Computed values

DFT-PBE predicts that ordered Sn0.5Si0.5O2 [C2, monoclinic] ((010)-plane biaxial strain: +1.2%) has a volume per atom of 18.7 A^3/atom.
PET-OMat-S (machine-learned potential) gives InGa2Al3N6 [Cm, monoclinic] ((010)-plane biaxial strain: +1.2%) a volume per atom of 12.0 A^3/atom.
MACE-MPA-0 (machine-learned potential) predicts that rock-salt yttrium monoarsenide [Fm-3m, cubic] has a volume per atom of 24.9 A^3/atom. In the lab, YAs (Fm-3m) shows a volume of 24.21 Å³/atom (diffraction).
DFT-r2SCAN predicts that diamond cubic elemental lead has a volume per atom of 41.6 A^3/atom. In the lab, Pb (Fm-3m) shows a volume of 30.32 Å³/atom (diffraction).
PET-OMat-S (machine-learned potential) predicts that 4H-ZnS [P63mc] (started as P63mc (form 2)) has a volume per atom of 20.2 A^3/atom. Experiment gives it a volume of 19.81 Å³/atom (4-layer polytype, diffraction).
MACE-MPA-0 (machine-learned potential) predicts that Nb5P6 [P6_3/mcm, hexagonal] has a volume per atom of 16.4 A^3/atom.
MS2 gives AgCuCl2 [R3m, rhombohedral] a volume per atom of 22.3 A^3/atom.
PET-OMat-S (machine-learned potential) predicts that KTi2TaO6 [P4mm, tetragonal] (at 15 GPa) (remark: not the ground state) has a volume per atom of 11.7 A^3/atom.